Simulation summary

Task: estimate the DFT-r2SCAN result for Cr3S4-type Co3Se4.
Answer: volume 16.8 Å3/atom
Experimentally, it has a volume of 16.40 Å³/atom (diffraction).